DFT results

## In2La4O (I4/mmm, No. 139)
GGA-PBEsol results
remark: without LO-TO splitting
highest phonon wavenumber at q = 0 (without LO–TO splitting): 343 cm⁻¹

## rock-salt BaTe, under biaxial strain of -0.75% in the (001) plane
PET-MAD-S 1.6+D3(BJ) (machine-learned potential) results
total energy per atom referenced to zero strain: 1.195 meV atom⁻¹
average in-plane stress (tensile positive): -0.638 GPa

## Ti3W3Ge2Si (P-62m)
DFT-LDA results
formation energy: -0.45 eV/atom

## AgO2Sb (Pnma, No. 62)
GGA-PBEsol results
crystallographic density Dx: 6.586 g/cc
mean nearest-neighbor separation: 2.058 angstrom
lattice constant a: 6.385 angstrom
lattice parameter b: 3.313 angstrom
c-axis length: 12.47 angstrom
average distance from the O site to its first coordination shell: 2.158 angstrom

## In2ScAl2N5 (R3m), on the lattice of In2GaAl2N5
GGA-PBEsol results
calculated electronic band gap: 1.22 eV

## AlAuCu6 (P-6m2, No. 187)
GGA-PBEsol results
remark: doubtful
near-Fermi-level density of states (DOS, window half-width ≈ 0.2 eV): 0.254 states/eV per atom

## Ba2PtSe (R-3m, No. 166)
r²SCAN results
effective mass of electrons: 0.35 m₀

## In5Al2P4As3 (R3m), +2.4% biaxial strain in the (0001) plane, other dimensions held
r²SCAN results
total energy per atom referenced to zero strain: 14.30 meV atom⁻¹
average in-plane stress (tensile positive): 3.576 GPa

## AuBS2 (I-42d)
r²SCAN results
mean atomic volume: 16.0 Å³/atom

## F6GaV (R-3, No. 148), under biaxial strain of +1.5% in the (0001) plane
HSE results
maximum atom-resolved spin moment: 1.667 μ_B

## BiCu2In (Pmmn, No. 59)
HSEsol results
near-Fermi-level density of states (DOS, window half-width ≈ 0.2 eV): 0.312 states/eV per atom

## Cu2Hf (P6/mmm, No. 191)
HSE results
calculated electronic band gap: 0.00 eV

## Mg2PbS3 (P-3m1)
PET-MAD-S 1.6 (machine-learned potential) results
mean atomic volume: 20.5 Å³/atom

## cubic perovskite BaMoO3 (Pm-3m, No. 221), under biaxial strain of +3.6% in the (001) plane
LDA (VWN) results
near-Fermi-level density of states (DOS, window half-width ≈ 0.2 eV): 0.426 states/eV per atom

## PtRhTi2Zn2 (P-6m2, No. 187)
OFR2 results
formation energy: -0.60 eV/atom

## CY2 electride, under biaxial strain of +0.8% in the (0001) plane
HSE12s results
lowest ω_opt(Γ) (< 0 if imaginary): 128.7 cm⁻¹

## NbTa2W2 (C2/m, No. 12)
GGA-PBEsol results
mean atomic volume: 16.7 Å³/atom

## NiPtSi (P4_2/mmc, No. 131)
GAM results
elastic constant C33: 260.6 GPa
elastic constant C44: 59.05 GPa
ν_VRH: 0.377
longitudinal wave speed cL in a polycrystal: 4.760 km s⁻¹
polycrystalline transverse sound velocity: 2.114 km s⁻¹
ΘD (elastic): 294.1 K

## KCuSe (Cmcm)
r2SCAN+SOC results
mean atomic volume: 27.7 Å³/atom
experimental value: KCuSe (P63/mmc): volume 24.06 Å³/atom (diffraction)

## ClH2HgN (Pmma, No. 51), ε_[010] = -0.5%, uniaxial
MACE-MPA-0+D3(BJ) (machine-learned potential) results
remark: without LO-TO splitting
highest phonon wavenumber at q = 0 (without LO–TO splitting): 3232 cm⁻¹

## Cu2PbSe4Zn (I-4, No. 82), pressurized to 6 GPa
HSE results
remark: doubtful
calculated electronic band gap: 0.20 eV

## C4NbV3 (Pm-3m, No. 221)
PBEsol+DMFT results
maximum PM-phase persistent d-shell moment: 0.159 μ_B
largest unscreened (instantaneous) d-shell local moment: 1.739 μ_B
effective mass enhancement: 1.190

## InLaZn3 (I4mm, No. 107)
r²SCAN results
near-Fermi-level density of states (DOS, window half-width ≈ 0.2 eV): 0.391 states/eV per atom
Hill-averaged shear modulus GH: 32.66 GPa
E_Hill: 84.93 GPa
elastic constant C11: 131.8 GPa
elastic constant C12: 26.89 GPa
elastic constant C13: 55.98 GPa

## ordered Cs0.5Rb0.5LiS (P4mm, No. 99)
vdW-DF2 results
remark: without LO-TO splitting
highest phonon wavenumber at q = 0 (without LO–TO splitting): 368 cm⁻¹

## Hf2N (P4_2/mnm, No. 136)
MS0 results
mean atomic volume: 15.1 Å³/atom

## Al2GaTi (I4/mmm, No. 139)
PET-OMat-S (machine-learned potential) results
lowest ω_opt(Γ) (< 0 if imaginary): 140.3 cm⁻¹

## Pb2CdI6 (P-31m)
HSE06+D3 results
remark: without LO-TO splitting
highest phonon wavenumber at q = 0 (without LO–TO splitting): 118 cm⁻¹

## HfZrN2 (Pmma)
GGA-PBEsol results
mean atomic volume: 11.6 Å³/atom

## Ba2GaO6Ta (P4/mmm, No. 123)
PBE0-1/3 results
calculated electronic band gap: 4.00 eV

## AgMn2Te4Tl (I-42m, No. 121)
GGA-PBEsol results
lowest ω_opt(Γ) (< 0 if imaginary): 34.35 cm⁻¹

## ordered Sc0.2Ga0.8N (I4/m, No. 87)
GGA-PBEsol results
calculated electronic band gap: 1.50 eV

## F2H4N2Sn (C2/m, No. 12)
HSE06+D3(BJ) results
calculated smallest direct gap: 4.881 eV